Calculated properties

Ge$_7$SSe$_5$Te (space group Cm, no. 8), point defect As$_{Se}$ (site 4 of 5), sublattice concentration 1/15; HSE06; calculated widest gap near the Fermi level 0.392 eV; calculated gap between filled and empty levels 0.000 eV
c-Zr3N4 (space group I-43d), Mg substituting for Zr, 1 in 12; HSE06; calculated widest gap near the Fermi level 1.761 eV; calculated gap between filled and empty levels 0.000 eV; vs experiment: undoped Zr3N4 (cubic Th3P4 type, I-43d): band gap = 1.6 eV (direct; spectroscopy combined with theory, soft X-ray spectroscopy)
CuNbO3 (space group P-1), Zn substituting for Cu, 1 in 6; GGA-PBEsol (remark: doubtful); calculated widest gap near the Fermi level 0.591 eV; vs experiment: undoped CuNbO3 (C2/m): band gap = 2.0 eV (approximate value)
LiSnBr$_3$ (space group P-1, no. 2); HSE06; calculated widest gap near the Fermi level 3.315 eV; calculated gap between filled and empty levels 3.315 eV
MoI$_3$ (space group Pmmn, no. 59); RS-DDH; calculated widest gap near the Fermi level 2.404 eV; calculated gap between filled and empty levels 2.404 eV; largest spin moment on one atom 2.221 μB
Cd$_5$ZnSTe$_5$ (space group P3m1, no. 156); GAM; calculated widest gap near the Fermi level 0.487 eV; calculated gap between filled and empty levels 0.487 eV
LiBaAlF$_6$ (space group P312, no. 149), point defect Ne$_{i}^{0}$, supercell of 27 atoms; DD-RSH-CAM; calculated widest gap near the Fermi level 13.59 eV; calculated gap between filled and empty levels 13.59 eV
Ag$_2$CrGaF$_8$ (space group Cmmm, no. 65), point defect V$_{F}^{0}$ (next to 1 Ga), supercell of 24 atoms; GGA-PBEsol (remark: doubtful: the moment doesn't fit the electron count, so bands are partly filled on this k-mesh); calculated widest gap near the Fermi level 0.541 eV; calculated gap between filled and empty levels 0.000 eV
AcHO2 (space group P21), La substituting for Ac, 1 in 8; r²SCAN+SOC; calculated widest gap near the Fermi level 4.072 eV; calculated gap between filled and empty levels 4.072 eV
Na$_3$LiI$_4$ (space group Cmmm, no. 65), point defect V$_{Li}^{0}$, supercell of 32 atoms; HSE06; calculated widest gap near the Fermi level 4.775 eV; calculated gap between filled and empty levels 0.000 eV
SnGe2STe2 (space group Pm), P substituting for S (next to 4 Ge and 2 Sn), 1 in 4; r²SCAN; calculated widest gap near the Fermi level 0.511 eV; calculated gap between filled and empty levels 0.000 eV
CaMnF6 (space group R-3), Sn substituting for Ca, 1 in 4; r²SCAN; calculated widest gap near the Fermi level 1.824 eV; calculated gap between filled and empty levels 0.000 eV
Sc$_4$InAlN$_6$ (space group Pmm2, no. 25), point defect Pb$_{In}$, sublattice concentration 1/4; r²SCAN+rVV10; calculated widest gap near the Fermi level 1.063 eV; calculated gap between filled and empty levels 0.000 eV
Hf$_3$Zr$_2$SSe$_9$ (space group P3m1, no. 156), point defect Cl$_{Se}$ (site 1 of 9), sublattice concentration 1/36; r²SCAN+D3(BJ); calculated widest gap near the Fermi level 0.405 eV; calculated gap between filled and empty levels 0.000 eV
SrCu$_2$O$_2$ (space group I4$_1$/amd, no. 141), point defect P$_{O}$, sublattice concentration 1/20; RS-DDH; calculated widest gap near the Fermi level 1.437 eV; calculated gap between filled and empty levels 1.413 eV; net spin moment of the cell 1 μB; largest spin moment on one atom 0.214 μB; vs experiment: undoped SrCu2O2 (I41/amd): band gap = 3.3 eV
Ba$_2$TiO$_4$ (space group P2$_1$/c, no. 14), point defect In$_{Ti}$, sublattice concentration 1/4; RS-DDH (remark: doubtful); calculated widest gap near the Fermi level 3.075 eV
MgAl$_4$O$_7$ (space group C2/c, no. 15), point defect V$_{Mg}^{0}$, supercell of 48 atoms; HSE06; calculated widest gap near the Fermi level 4.068 eV; calculated gap between filled and empty levels 1.524 eV; net spin moment of the cell 2 μB; largest spin moment on one atom 0.739 μB
BGO (Bi$_4$Ge$_3$O$_{12}$), point defect In$_{Ge}$, sublattice concentration 1/6; HSE06; calculated widest gap near the Fermi level 4.327 eV; calculated gap between filled and empty levels 0.000 eV; net spin moment of the cell 1 μB; largest spin moment on one atom 0.071 μB; vs experiment: undoped Bi4Ge3O12 (eulytite, I-43d): band gap = 4.1 eV (298 K, approximate value)
In8As7Sb (space group P-4m2), neutral As vacancy (site 1 of 3), 32-atom cell; HSE06; calculated widest gap near the Fermi level 0.672 eV; calculated gap between filled and empty levels 0.000 eV
Na5MoNO4 (space group Cmcm); HSE06; calculated widest gap near the Fermi level 4.161 eV; calculated gap between filled and empty levels 4.161 eV
InGeS$_3$, 2D sheet; WC; calculated widest gap near the Fermi level 1.771 eV; calculated gap between filled and empty levels 1.771 eV
Sn$_2$Ge$_2$STe$_3$ (space group Pm, no. 6); N12-SX; calculated widest gap near the Fermi level 0.838 eV; calculated gap between filled and empty levels 0.838 eV
MnSeO$_4$ (space group Pnma, no. 62), point defect N$_{O}$ (2-fold site), doped with 6.25% nitrogen; r²SCANh (remark: not the ground state); calculated widest gap near the Fermi level 1.438 eV; calculated gap between filled and empty levels 1.438 eV; net spin moment of the cell 19 μB; largest spin moment on one atom 4.601 μB
beta-NaFeO2-type MgSiN$_2$, point defect Au$_{Si}$, doped with 6.25% gold; DD-r²SCANH; calculated widest gap near the Fermi level 2.690 eV; calculated gap between filled and empty levels 2.688 eV; net spin moment of the cell 3 μB; largest spin moment on one atom 0.743 μB; vs experiment: undoped MgSiN2 (wurtzite-type superstructure, orthorhombic, Pna21): band gap = 5.6 eV (powder, X-ray absorption and emission spectroscopy)